* Ge2In4La3 (C2/m, No. 12), +3% (001) biaxial strain: GGA-PBEsol mean atomic volume 28.0 Å^3/atom
* Al3Ni4Pt (P4/mmm, No. 123): r²SCAN mean atomic volume 12.0 Å^3/atom
* AgZr2 (I4/mmm, No. 139): MACE-MPA-0 (machine-learned potential) mean atomic volume 21.5 Å^3/atom [observed: volume = 21.08 Å³/atom (diffraction)]
* SnGe3O8 (C2/m): MACE-MPA-0 (machine-learned potential) mean atomic volume 10.4 Å^3/atom